Simulation summary

TiAg₂Se₃ (space group #44) | r2SCAN (remark: without LO-TO splitting) | highest Γ-point phonon frequency 340 cm-1
Sc₂Ba₃O₆ (space group #139) | PBEsol | min. optical phonon freq. at Γ (imag. as negative) 67.57 cm-1 | mean clamped-ion dielectric constant 4.383 | lattice thermal conductivity (κ_xx + κ_yy + κ_zz)/3 at room temperature 3.833 W m-1 K-1 | κ_ph(300 K) perpendicular to the c axis 4.306 W m-1 K-1 | phonon thermal conductivity along the c-axis at room temperature 2.886 W m-1 K-1 | average lattice thermal conductivity of the isotopically pure crystal at room temperature 3.838 W m-1 K-1
Ir2PdGa3 (space group P4/mmm) | PBEsol | enthalpy of formation -0.47 eV atom⁻¹
Sn2Bi2Te5 (space group Cm) | r2SCAN | min. optical phonon freq. at Γ (imag. as negative) 18.75 cm-1
quartz (silica) (space group #154) | PET-MAD-S 1.6 (machine-learned potential) | total-energy difference E − E_C2221 -7.43 meV per atom
Pt2Ag3 (space group R-3m) | PET-OMat-S (machine-learned potential) | enthalpy of formation -0.05 eV atom⁻¹
ordered InAs₀.₂₅Sb₀.₇₅ (space group #121) | CAM-B3LYP+SOC | V/N 33.1 Å³ per atom
ordered Mg₀.₅Cd₀.₅S₀.₅Te₀.₅ (space group #160) | PBEsol | V/N 28.2 Å³ per atom
seleninyl fluoride (space group #29) | GW (G0W0@r²SCAN) | calculated minimum direct band gap 7.021 eV
Ru2PtPd (space group P4/mmm) | SevenNet-0 (machine-learned potential) | VRH shear modulus G 31.05 GPa | Young's modulus (Voigt–Reuss–Hill average) 89.48 GPa | elastic stiffness constant C11 286.8 GPa | elastic stiffness constant C12 268.6 GPa | elastic stiffness constant C13 220.4 GPa | elastic stiffness constant C33 285.6 GPa
Al₂Ga₅SbAs₆ (space group #160) | HISS+SOC | calculated minimum direct band gap 0.735 eV
SrAsH (space group #160), in the SrPH lattice | GLLB-SC | calculated band gap 1.56 eV
Ca3At2I4 (space group P-1) | LDA | enthalpy of formation -1.94 eV atom⁻¹
GeZr₂C₃ (space group #156) | PBEsol | enthalpy of formation 0.07 eV atom⁻¹
germanium carbide (space group #166), (10-10) biaxial strain, ε_∥ = +3%, ε_⊥ = 0 | r2SCAN | average nearest-neighbor distance ⟨d_NN⟩ 1.803 angstrom | min. Ge–1NN distance 2.013 angstrom | longest Ge bond length in the first coordination shell 2.041 angstrom
PdSrH₆ (space group #166), -0.75% [0001] uniaxial strain | r2SCAN | a-axis length 4.836 angstrom | unit cell dimension c 12.24 angstrom | ρ 4.023 g cm⁻³ | average nearest-neighbor distance ⟨d_NN⟩ 1.749 angstrom | min. H–1NN distance 1.617 angstrom | longest H bond length in the first coordination shell 1.617 angstrom
ZnCuPdLa (space group #160) | LDA | V/N 18.8 Å³ per atom
ScNaS2 (space group R-3m) | PBEsol | V/N 19.7 Å³ per atom
Al₃Pt₅ (space group #65) | r2SCAN | enthalpy of formation -0.96 eV atom⁻¹; vs lab value: Al3Pt5 (Pbam): formation enthalpy = -704 kJ/mol, or -0.9121 eV/atom (quoted from the de Boer and Pretorius compilations)
NiCoZrHf (space group #38), -2% (001) biaxial strain | PET-OMat-S (machine-learned potential) | min. optical phonon freq. at Γ (imag. as negative) 106.8 cm-1
ordered In₂S₁.₅Se₀.₅Te (space group #160) | rVV10 | DOS within ~0.2 eV of E_F 0.204 states/eV per atom
GaAgSSe (space group #12) | SCAN+rVV10 | calculated band gap 0.00 eV; vs lab value: GaAgSSe (alloy, I-42d): band gap = 2.33 eV (nanostructure, UV-vis absorption edge extrapolation)
Be₃Cd₃Se₄Te₂ (space group #156) | r2SCAN | min. optical phonon freq. at Γ (imag. as negative) 25.98 cm-1
Ba3HfTi2O9 (space group P-3m1) | PBEsol (remark: without LO-TO splitting) | highest Γ-point phonon frequency 777 cm-1